NaNbN2 [R-3m] was studied in PBEsol, where its atomic volume equals 11.8 Å³ per atom. Within PW91, delta-AuSn [P63/mmc] (-1.6% biaxial strain in the (11-20) plane) is found to have an atomic volume of 23.6 Å³ per atom. When unstrained AuSn (P63/mmc) is measured, the volume is 22.35 Å³/atom (diffraction). AlB2N2P [P3m1] was studied in PBEsol, where its atomic volume equals 9.5 Å³ per atom. Within PW91, Ge (+1.5% biaxial strain in the (001) plane) is found to have an atomic volume of 24.4 Å³ per atom. Experiment gives unstrained Ge (Fd-3m) a volume of 22.64 Å³/atom (298 K, diffraction). Within PBEsol, Li3Sb [Fm-3m] (at 3 GPa) is found to have an atomic volume of 15.8 Å³ per atom. Measurements on Li3Sb (Fm-3m) at ambient pressure find a volume of 17.64 Å³/atom (diffraction). Within PET-OMat-S (machine-learned potential), KTaO3 [Pm-3m] (-2.4% biaxial strain in the (001) plane) is found to have an atomic volume of 12.6 Å³ per atom. In experiments on unstrained KTaO3 (Pm-3m), the volume is 12.69 Å³/atom (298 K, diffraction). Within r²SCAN, Cu is found to have an atomic volume of 11.4 Å³ per atom. As measured, it has a volume of 11.83 Å³/atom (diffraction). Within PBEsol, beta-NaN3 (at 3 GPa) is found to have an atomic volume of 13.2 Å³ per atom. Within PBEsol, LiPGeO4 [I-4] is found to have an atomic volume of 13.5 Å³ per atom. Within PBE+D3, wurtzite BP [P63mc] (+2% biaxial strain in the (0001) plane) is found to have an atomic volume of 12.3 Å³ per atom. Experimentally, unstrained BP (F-43m) has a volume of 11.68 Å³/atom (diffraction). Within LDA, ordered Ga0.5Al0.5N [I-42d] is found to have an atomic volume of 10.7 Å³ per atom. Within PBEsol, rock-salt TaC is found to have an atomic volume of 10.9 Å³ per atom. When it is measured, the volume is 11.04 Å³/atom (diffraction). Within PBEsol, Cd2ZnGe [F-43m] is found to have an atomic volume of 19.4 Å³ per atom. Within PBEsol, rock-salt BaTe [Fm-3m] (+1.5% uniaxial strain along [110]) is found to have an atomic volume of 42.2 Å³ per atom. When unstrained BaTe (Fm-3m) is measured, the volume is 42.62 Å³/atom (diffraction). Within MACE-MPA-0+D3(BJ) (machine-learned potential), AlN is found to have an atomic volume of 10.4 Å³ per atom. As measured, it has a volume of 10.43 Å³/atom (diffraction). Within PBEsol, ZnInGaSe4 [I-4] is found to have an atomic volume of 24.9 Å³ per atom. Within WC, YRu2Ge2 [I4/mmm] is found to have an atomic volume of 17.6 Å³ per atom. In experiments on it, the volume is 17.56 Å³/atom (diffraction). NaCl-type CsF was studied in LDA, where its atomic volume equals 24.7 Å³ per atom. Experiment gives it a volume of 27.11 Å³/atom (diffraction). SrIr2 [Fd-3m] was studied in r²SCAN, where its atomic volume equals 19.0 Å³ per atom. ZrTi3C4 [Pm-3m] was studied in PBEsol, where its atomic volume equals 10.7 Å³ per atom. GeC [R-3m] (+1.2% biaxial strain in the (0001) plane) was studied in MACE-MPA-0 (machine-learned potential), where its atomic volume equals 13.1 Å³ per atom. Al (at 10 GPa) was studied in EAM (force field), where its atomic volume equals 15.0 Å³ per atom. In the lab, Al (Fm-3m) at ambient pressure shows a volume of 16.41 Å³/atom (diffraction). KSnAs [P63mc] was studied in PET-OMAD-S (machine-learned potential), where its atomic volume equals 30.8 Å³ per atom. When it is measured, the volume is 31.13 Å³/atom (diffraction). Within PBE+D3(BJ), β-Sn is found to have an atomic volume of 27.2 Å³ per atom. Experiment gives Sn (I41/amd) a volume of 27.05 Å³/atom (diffraction). Within PBEsol, MgGeN2 [P3m1] (+3% biaxial strain in the (0001) plane) is found to have an atomic volume of 12.5 Å³ per atom. Within PET-OMat-S (machine-learned potential), rock-salt SrSe [Fm-3m] (at 2 GPa) is found to have an atomic volume of 29.9 Å³ per atom. Experimentally, SrSe (Fm-3m) at ambient pressure has a volume of 30.23 Å³/atom (diffraction). Within PBE, cubic BaF2 [Fm-3m] is found to have an atomic volume of 20.5 Å³ per atom. Measurements on it find a volume of 19.86 Å³/atom (diffraction). tetragonal CsAuCl3 perovskite was studied in revPBE+D3(BJ), where its atomic volume equals 31.1 Å³ per atom. In experiments on CsAuCl3 (I4/mmm), the volume is 30.49 Å³/atom (diffraction). rock-salt CaTe was studied in PBE, where its atomic volume equals 32.6 Å³ per atom. Experiment gives it a volume of 31.93 Å³/atom (diffraction). 2H-SiC (at 1.5 GPa) was studied in GFN1-xTB (tight binding), where its atomic volume equals 11.2 Å³ per atom. Experiment gives SiC (P63mc) at ambient pressure a volume of 10.34 Å³/atom (diffraction). Within r²SCAN, L12 YPt3 [Pm-3m] (-1% biaxial strain in the (001) plane) is found to have an atomic volume of 17.0 Å³ per atom. As measured, unstrained YPt3 (Pm-3m) has a volume of 16.93 Å³/atom (diffraction). BeZnSe2 [P3m1] was studied in rSCAN, where its atomic volume equals 19.9 Å³ per atom.